Crystal  Symmetry  Case  Theory  Remark  Result  lab value
trigonal Li2Mg3Al2Te2Se5  P-3m1  -  r2SCAN+rVV10  -  G-modulus 19 GPa; Young's modulus of elasticity 48 GPa  -
tetragonal Al2TeS4  I4/m  -  r2SCAN meta-GGA  -  compression modulus 23 GPa  -
tetragonal ZrVZn4  P4/mmm  (110) slab  r2SCAN meta-GGA  -  WF 3.98 eV  -
tetragonal Zr2ZnGa5  I-4m2  (114) slab  r2SCAN meta-GGA  -  WF 4.07 eV  -
Ca4HfZr3S12  R3  -  r2SCAN meta-GGA  -  compression modulus 67 GPa  -
Sn3GeO8  C2/c  -  r2SCAN meta-GGA  -  magnetization M 0.00 Bohr magnetons per atom  -
orthorhombic Li2TiN2  Ibca  -  r2SCAN meta-GGA  -  volume per atom 10.8 Å³/atom  -
Na2Ba3Sr3Ca2B6N12  R-3m  -  an estimate of Ce³⁺'s light (PBEsol ΔSCF and a learned potential's force constants, scaled to measurement)  -  estimated Ce³⁺ 5d→4f emission energy 1.92 eV  -
Na6WN4  P63mc  -  r2SCANh  -  volume per atom 14.6 Å³/atom  -
A-type dysprosium sesquioxide  -  -  r2SCAN meta-GGA  -  weighted surface energy of the Wulff shape 1.09 J m⁻²; relative area of the most exposed facet family in the Wulff construction 69 %; particle flatness (Wulff model) 1.18; Wulff shape elongation 1; sphericity Ψ of the equilibrium particle shape 0.87; E_form (5 nm NP) -3.741 eV/atom  -
orthorhombic Ba2MoO5  Pna21  -  r2SCAN+U  -  theoretical density 6.05 g/cm3; E_compound − E_competing phases -34 meV/atom  -
trigonal LiAlSn2F12  P-31c  -  r2SCAN meta-GGA  -  theoretical density 4.21 g/cm3; E_compound − E_competing phases 12 meV/atom; cohesive energy (E_coh) 4.42 eV/atom  -
tetragonal Ba23AgW7TcO48  I4mm  -  r2SCANh  -  theoretical electronic band gap 1.41 eV  -
monoclinic Ni8OSe15  Cm  -  r2SCAN meta-GGA  the magnetic order is undecided  magnetization M 0.00 Bohr magnetons per atom  -
orthorhombic Li2GeO3 (lithium metagermanate)  Cmc21  neutral vacant Ge site (Va_Ge)  r2SCAN meta-GGA  -  net moment change per monovacancy (ΔM_vac) 2 μ_B  -
orthorhombic NbGaGe  Fdd2  (110) slab  r2SCAN meta-GGA  on (110), with the saddle 0.21 eV below the gas  DFT-r2SCAN reaction barrier for H2 dissociation starting from the free molecule and clean surface 0 eV  -
Li2TlCa4InO8  I4mm  -  r2SCAN+rVV10  -  theoretical density 5.10 g/cm3; E_compound − E_competing phases 49 meV/atom; cohesive energy (E_coh) 4.91 eV/atom  -
orthorhombic scandium(III) molybdate  -  -  r2SCAN meta-GGA  -  energy gain upon hole self-trapping 0.62 eV; energy of the self-trapped hole level above the valence band maximum 1.59 eV  -
monoclinic Hf2TiO6  P21/c  (13-1) slab  r2SCAN meta-GGA  -  ionization energy 6.88 eV  -
monoclinic ZnFe7Si4O16  Cm  -  r2SCAN+U  -  theoretical density 4.44 g/cm3; E_compound − E_competing phases 7 meV/atom  -
orthorhombic YTh2GeSi4  Cmcm  (010) slab  RPBE  on (010), next to Ge and Y, at a higher saddle than the lowest, with the bond at 1.90 Å  transition-state energy ETS for dissociative adsorption of N2 with the RPBE functional 1.65 eV  -
triclinic Pr8V4O15(AsO4)4Se  P1  -  r2SCAN meta-GGA  -  formation enthalpy -2.81 eV/atom  -
trigonal B3AsP2  P3m1  -  an optimally tuned hybrid (PBE-based, with a spin-orbit correction)  -  theoretical Eg^dir − Eg (optimally tuned hybrid) 1.70 eV  -
orthorhombic MgSe (magnesium selenide)  Cmc21  -  r2SCAN meta-GGA  -  theoretical density 3.54 g/cm3; E_compound − E_competing phases 69 meV/atom; cohesive energy (E_coh) 3.52 eV/atom  MgSe (phase not stated): cohesive energy = 662 kJ/mol, or 3.43 eV per atom (heats of formation); MgSe (rock salt, Fm-3m): density = 4.2 g/cm³
cubic CaIn2O4 (calcium indium oxide)  Fd-3m  -  r2SCAN meta-GGA  -  formation enthalpy -2.25 eV/atom  -
orthorhombic NaP (sodium monophosphide)  P212121  non-spin-polarized  r2SCAN meta-GGA  -  theoretical electronic band gap 1.19 eV  -
orthorhombic HfTaB3  Cmcm  -  r2SCAN meta-GGA  -  magnetization M 0.00 Bohr magnetons per atom  -
trigonal Mo3NH3  P-3m1  (0001) slab, differently terminated  r2SCAN meta-GGA  perhaps lowered by a distortion  specific surface energy 0.08 J m⁻²  -
L12 scandium trialuminide  Pm-3m  (221) slab  r2SCAN meta-GGA  -  WF 4.04 eV  -
monoclinic AlHf2TaO8  P2  -  r2SCAN meta-GGA  -  magnetization M 0.00 Bohr magnetons per atom  -
cubic MnNi6Ir  Fm-3m  -  r2SCAN meta-GGA  -  formation enthalpy -0.11 eV/atom  -
cubic Na6Sn2(BO3)4(SO4)  Fd-3  (100) slab  r2SCAN meta-GGA  -  specific surface energy 1.31 J m⁻²  -